Crystal & Space group & System & lab value & Method & Remark & Result \\
\hline
As3 Nb4 P1 & C2 & (010) in-plane biaxial strain of -1.6% & - & DFT-r2SCAN & - & length of lattice vector a 4.770 Å; b 11.85 Å; unit-cell parameter c 4.772 Å; theoretical density 7.722 g/cm^3; average nearest-neighbor distance 2.569 Å; shortest Nb–neighbor distance in the first coordination shell 2.557 Å \\
Ga3 In1 S3 Se1 & P3m1 & - & - & PBE+D3(BJ) & - & length of lattice vector a 3.701 Å; unit-cell parameter c 15.77 Å; theoretical density 4.430 g/cm^3; average nearest-neighbor distance 2.426 Å; shortest S–neighbor distance in the first coordination shell 2.372 Å; maximum distance from S to its first-shell neighbors 2.496 Å \\
FeCdO4 & Imma & at 9 GPa & - & DFT-PBEsol & - & length of lattice vector a 5.109 Å; b 5.837 Å; unit-cell parameter c 9.695 Å; theoretical density 5.336 g/cm^3; average nearest-neighbor distance 1.744 Å; mean bond length between the Fe site and its 6 nearest neighbours 1.847 Å \\
C6 Cr21 Fe2 & Fm-3m & - & - & DFT-PBE & - & length of lattice vector a 10.54 Å \\
As1 Ga1 In3 P1 Sb2 & Pmm2 & -3% [001] uniaxial strain & - & DFT-PBEsol & - & length of lattice vector a 4.382 Å; b 8.815 Å; unit-cell parameter c 5.974 Å; theoretical density 5.495 g/cm^3; average nearest-neighbor distance 2.573 Å; shortest Ga–neighbor distance in the first coordination shell 2.537 Å \\
magnetite (Fe3O4) & Fd-3m & -2.4% [111] uniaxial strain & unstrained Fe3O4 (H1_1 (spinel type), Fd-3m): a = 8.42 Å (diffraction); unstrained Fe3O4 (inverse spinel, Fd-3m): density = 5.2 g/cm³ & DFT-PBE & not the ground state; doubtful: the cells may be in different spin or electronic states, so their differences needn't come from the stated change & length of lattice vector a 8.418 Å; theoretical density 5.157 g/cm^3; average nearest-neighbor distance 1.956 Å; shortest Fe–neighbor distance in the first coordination shell 1.901 Å; maximum distance from Fe to its first-shell neighbors 2.084 Å; mean transverse normal strain -0.555 % \\
Al2 As5 In4 Sb1 & Cm & (100) in-plane biaxial strain of +1% & - & DFT-r2SCAN & - & length of lattice vector a 14.08 Å; b 4.320 Å; unit-cell parameter c 12.21 Å; theoretical density 5.008 g/cm^3; average nearest-neighbor distance 2.547 Å; shortest As–neighbor distance in the first coordination shell 2.445 Å \\
half-Heusler LuNiSb & - & - & a = 6.219 Å (diffraction) & DFT-PBE & - & length of lattice vector a 6.279 Å; theoretical density 9.536 g/cm^3; average nearest-neighbor distance 2.719 Å \\
211 MAX phase V2AlC & - & - & a = 2.916, c = 13.13 Å, density = 4.8 g/cm³ (211 MAX phase) & DFT-r2SCAN & - & length of lattice vector a 2.886 Å; unit-cell parameter c 13.12 Å; theoretical density 4.945 g/cm^3; average nearest-neighbor distance 2.190 Å; shortest Al–neighbor distance in the first coordination shell 2.720 Å; maximum distance from Al to its first-shell neighbors 2.886 Å \\
Mo1 O6 Sr2 Zn1 & Fm-3m & 2 GPa & - & DFT-PBEsol & doubtful & length of lattice vector a 7.865 Å; theoretical density 5.906 g/cm^3; mean bond length between the Zn site and its 6 nearest neighbours 2.033 Å \\
AgCuTa2O6 & R32 & -1% uniaxial strain along [0001] & - & DFT-PBEsol & - & length of lattice vector a 5.333 Å; unit-cell parameter c 13.92 Å; theoretical density 9.146 g/cm^3; average nearest-neighbor distance 2.025 Å; shortest Ag–neighbor distance in the first coordination shell 2.262 Å; maximum distance from Ag to its first-shell neighbors 2.262 Å \\
La2ScAlO6 & I4/m & +1% biaxial strain in the (001) plane & - & DFT-r2SCAN & - & length of lattice vector a 5.579 Å; unit-cell parameter c 7.835 Å; theoretical density 6.070 g/cm^3; average nearest-neighbor distance 2.040 Å; shortest La–neighbor distance in the first coordination shell 2.493 Å; maximum distance from La to its first-shell neighbors 2.791 Å \\
C1 Ge2 Si2 Sn1 & Cm & (001) in-plane biaxial strain of +2.4% & - & DFT-r2SCAN & - & length of lattice vector a 12.86 Å; b 3.770 Å; unit-cell parameter c 5.326 Å; theoretical density 4.715 g/cm^3; average nearest-neighbor distance 2.164 Å; shortest Si–neighbor distance in the first coordination shell 1.910 Å \\
Co1 Ni2 Pd3 Si3 & I-4m2 & - & - & DFT-r2SCAN & - & length of lattice vector a 3.926 Å; unit-cell parameter c 16.60 Å; theoretical density 7.528 g/cm^3; average nearest-neighbor distance 2.394 Å; shortest Si–neighbor distance in the first coordination shell 2.388 Å; maximum distance from Si to its first-shell neighbors 2.408 Å \\
Cd1 Hg1 S1 Te1 & Pmm2 & (001) in-plane biaxial strain of -1% & - & DFT-PBE & - & length of lattice vector a 4.420 Å; b 4.431 Å; unit-cell parameter c 12.67 Å; theoretical density 6.326 g/cm^3; average nearest-neighbor distance 2.695 Å; shortest S–neighbor distance in the first coordination shell 2.596 Å \\
Fe1 Se1 & Cmme & - & a = 5.309, b = 5.331, c = 5.487 Å (50 K, neutron powder diffraction, on the paper's own axes); Fe1 Se1 (P4/nmm): density = 6.7 g/cm³ (300 K) & rev-vdW-DF2 & - & length of lattice vector a 5.086 Å; b 5.180 Å; unit-cell parameter c 5.570 Å; theoretical density 6.103 g/cm^3; average nearest-neighbor distance 2.331 Å; shortest Fe–neighbor distance in the first coordination shell 2.331 Å \\
Hf1 N3 Nb1 Ta1 & P3m1 & - & - & DFT-PBEsol & - & length of lattice vector a 3.124 Å; unit-cell parameter c 7.641 Å; theoretical density 12.72 g/cm^3; average nearest-neighbor distance 2.196 Å \\
Nb1 O5 Ta1 & P1 & - & - & DFT-r2SCAN & - & length of lattice vector a 7.021 Å; b 7.148 Å; unit-cell parameter c 7.233 Å; theoretical density 6.536 g/cm^3; average nearest-neighbor distance 1.923 Å \\
La2CoO4 & I4/mmm & - & - & DFT-PBEsol & - & length of lattice vector a 3.766 Å; unit-cell parameter c 12.68 Å; theoretical density 7.404 g/cm^3; average nearest-neighbor distance 2.121 Å; shortest O–neighbor distance in the first coordination shell 1.883 Å; maximum distance from O to its first-shell neighbors 2.349 Å \\
MoSi2-type Au2Al & I4/mmm & -3% uniaxial strain along [001] & - & DFT-PBEsol & - & length of lattice vector a 3.376 Å; unit-cell parameter c 8.501 Å; theoretical density 14.43 g/cm^3; average nearest-neighbor distance 2.724 Å; shortest Al–neighbor distance in the first coordination shell 2.746 Å; maximum distance from Al to its first-shell neighbors 3.376 Å \\
WTiAl10 & P312 & -1% uniaxial strain along [0001] & - & DFT-PBEsol & - & length of lattice vector a 4.914 Å; unit-cell parameter c 8.868 Å; theoretical density 4.490 g/cm^3; average nearest-neighbor distance 2.743 Å; shortest Al–neighbor distance in the first coordination shell 2.730 Å; maximum distance from Al to its first-shell neighbors 2.871 Å \\
Mo1 Te8 W3 & Pm & 2 GPa & - & PBE+D3(BJ) & - & length of lattice vector a 6.254 Å; b 3.468 Å; unit-cell parameter c 13.11 Å; theoretical density 9.741 g/cm^3; average nearest-neighbor distance 2.730 Å; shortest Te–neighbor distance in the first coordination shell 2.693 Å \\
Co3 Ge1 Pt1 Si3 & Pm & (001) in-plane biaxial strain of +2.4% & - & DFT-PBE & - & length of lattice vector a 5.425 Å; b 3.335 Å; unit-cell parameter c 5.897 Å; theoretical density 8.231 g/cm^3; average nearest-neighbor distance 2.327 Å; shortest Ge–neighbor distance in the first coordination shell 2.373 Å \\
F16 Mg3 Mn1 Sr4 & Cm & - & - & PBE+U & - & length of lattice vector a 18.78 Å; b 4.017 Å; unit-cell parameter c 11.47 Å; lattice parameter β (conventional cell) 127.5 ° \\